Computed values

B2 HfRu (Pm-3m); PBE; ρ 13.55 g cm⁻³; energy of cohesion 7.35 eV atom⁻¹; DOS(E_F) 0.20 per eV per atom
Na2HgO2 (I4/mmm); HSE06; calculated minimum vertical gap between the valence and conduction bands 2.99 eV
CsIr3Ge5 (P6/mmm); r2SCAN+rVV10; magnetic moment 0.00 μB/atom
ScOBr (Pmmn); HSE06+D3; calculated minimum vertical gap between the valence and conduction bands 4.92 eV; ρ 3.98 g cm⁻³; decomposition energy (negative if stable) -27 meV/atom
CaBe2Ge2-type NdNi2As2, (112) face; r2SCAN (remark: on (112), nearest to Ni); adsorption energy ΔE_ads of CH4 dissociated into neighboring fragments, calculated with r2SCAN 0.50 eV
ATS-structured BPO4 at a temperature of 412 K and a pressure of 3 bar, pure Cl2; our DFT code (PBE-D4); isosteric heat of adsorption (Q_st) 40.4 kJ mol⁻¹; intracrystalline transport barrier 1.03 RT; log₁₀ of Henry's constant K_H in mmol/(g·bar) 1.30
ZrIr4Pt2Al3 (P4/mmm); r2SCAN; E_form -1.01 eV atom⁻¹
MgNbN2 (C2/m); r2SCAN; magnetic moment 0.00 μB/atom
Ca3NdNi4 (P-6m2); r2SCAN; volume per atom 24.7 Å3/atom
Zn2BeTe3 (Imm2), (100) face; DD-RSH-CAM, with the vacuum from r2SCAN; E_vac − E_VBM (DD-RSH-CAM) 5.77 eV; electron affinity χ calculated with DD-RSH-CAM 2.75 eV
Ge-doped Si(001) with −4% applied strain in H ambient (Δμ_H = −0.148 eV); r2SCAN; surface free energy γ_s 0.426 J/m2; clearing threshold in Δμ -1.02 eV; distance in chemical potential to a phase boundary 0.046 eV; seg. energy -0.0171 eV
K2ZnP2O6 (P-421m); r2SCAN; calculated electronic band gap 5.18 eV
CaMg2N2 (P-3m1); r2SCAN; ρ 2.97 g cm⁻³; energy of cohesion 4.00 eV atom⁻¹
Heusler Ni2TiGa, (331) face, spin-paired calculation; r2SCAN; surface energy γ 2.08 J/m2
Ba5W2O11 (Immm); r2SCAN+rVV10; E_form -2.94 eV atom⁻¹
MgAl3C3 (P63/mmc); r2SCAN; ρ 2.92 g cm⁻³; decomposition energy (negative if stable) 135 meV/atom; energy of cohesion 5.10 eV atom⁻¹; DOS(E_F) 0.28 per eV per atom
MgZn2-type ScTc2, (10-10) face; PBE; surface energy γ 2.13 J/m2
KTa3N5 (Cmcm), (010) face; PBE; surface energy γ 0.63 J/m2
EuAgP (P63/mmc); r2SCAN; max. atomic moment 6.86 μB; net magnetization 1.23 T; absolute DOS spin polarization at E_F 100 %; energy by which FM order is favored over the best competing order 16 meV per magnetic atom
Ag2HgI4 (I-4); r2SCAN; calculated minimum vertical gap between the valence and conduction bands 1.58 eV [measured: Ag2HgI4 (I-4): band gap = 2.45 eV (nanostructure, diffuse reflectance)]
Cs4LiTiO4 (I-4), (130) face; PBE; surface energy γ 0.04 J/m2
Sc2CCl2 (R-3m); optB88-vdW; volume per atom 18.1 Å3/atom
PbCuOBr (P21/m); rev-vdW-DF2; calculated minimum vertical gap between the valence and conduction bands 1.19 eV
monoclinic EuO(OH); a learned potential, on slabs that it relaxed and DFT didn't; mean surface energy γ of the equilibrium morphology (slabs relaxed by ML force field, not by DFT) 0.65 J/m2; surface area share of the dominant form in the equilibrium morphology (slabs relaxed by ML potential, not DFT) 34 %; flatness of the Wulff construction from slabs optimized with a machine-learned interatomic potential and not with DFT 1.62; Wulff shape elongation (MLIP-relaxed slabs, no DFT relaxation) 1.15; Wulff shape sphericity (MLIP-relaxed slabs, no DFT relaxation) 0.85
4H-SiC:Al ([Al] = 10^17.3 cm⁻³, growth temperature 1600 °C, anion share 1); our DFT code (r2SCAN); common logarithm of the number of holes per cubic centimeter 16.95; chemical-potential supersaturation -1.67 eV
KZrSe2 (R-3m); r2SCAN; ρ 4.69 g cm⁻³; decomposition energy (negative if stable) 11 meV/atom; energy of cohesion 4.47 eV atom⁻¹; DOS(E_F) 0.47 per eV per atom
InBr (Fm-3m); r2SCAN; E_form -0.71 eV atom⁻¹ [measured: InBr (Cmcm): formation enthalpy = -175.3 kJ/mol (298 K)]
F–Si(O)–Si–Br dimer configuration at strain ε = +1%; VASP (PBE, half hole); Si 2p CLS (right atom) 0.51 eV
BaCdGeS4 (Ama2); PBEsol; ρ 4.12 g cm⁻³ [measured: BaCdGeS4 (orthorhombic, Fdd2): density = 4.08 g/cm³ (calculated from lattice parameters)]
Ba4BiAs (P4/nmm), (110) face; PBE; work function Φ 2.00 eV
InSe with 10^17.45 cadmium dopant atoms per cubic centimetre, synthesized at 650 °C with the anion share set to 1; our DFT code (r2SCAN) (remark: in holes, at the solubility limit); log10 of the doping limit in cm⁻³ 17.44
high-temperature clinoenstatite (MgSiO3) (C2/c); r2SCAN; volume per atom 10.8 Å3/atom [measured: MgSiO3 (Pbca): volume = 10.42 Å³/atom (diffraction)]